Simulation summary

1. Sn3ZnO4 (space group Cmmm): DFT-PBEsol average volume per atom 14.0 Å³/atom
2. ilmenite MgSnO3: SevenNet-0+D3(BJ) (machine-learned potential) average volume per atom 11.5 Å³/atom
3. Sr2ZrTiO6 (space group I4/m): DFT (LDA) average volume per atom 12.4 Å³/atom
4. zinc-blende SiGe (space group F-43m): GFN1-xTB (tight binding) average volume per atom 23.1 Å³/atom
5. YLu3O6 (space group R3): MACE-MPA-0+D3(BJ) (machine-learned potential) average volume per atom 13.6 Å³/atom
6. hexagonal-diamond Ge: Tersoff (force field) average volume per atom 22.6 Å³/atom [measured: Ge (Fd-3m): volume = 22.63 Å³/atom (298 K, diffraction)]
7. Pb2SSe (space group P4/nmm): DFT (r2SCAN) average volume per atom 28.1 Å³/atom
8. ZrS (space group P63/mmc): DFT-PBEsol average volume per atom 17.1 Å³/atom [measured: ZrS (P4/nmm): volume = 19.88 Å³/atom (diffraction)]
9. Ge2BiSbS5 (space group Cm): DFT (r2SCAN) average volume per atom 24.9 Å³/atom
10. WMoN (space group R3m): DFT-PBEsol average volume per atom 11.9 Å³/atom
11. BaPbMoWO8 (space group I-4): BLYP average volume per atom 17.3 Å³/atom
12. CdHgZn2S4 (space group Cm): PET-MAD-S 1.6 (machine-learned potential) average volume per atom 22.5 Å³/atom
13. hexagonal perovskite CsMgCl3: PBE+D3(BJ) average volume per atom 28.7 Å³/atom
14. hexagonal Na3Bi (space group P63/mmc): DFT-PBEsol average volume per atom 30.5 Å³/atom
15. high-temperature tetragonal NbPO5: WC average volume per atom 12.0 Å³/atom [measured: NbPO5 (P4/n): volume = 11.97 Å³/atom (diffraction)]
16. Ta3Nb (space group Fm-3m): DFT-PBEsol average volume per atom 17.6 Å³/atom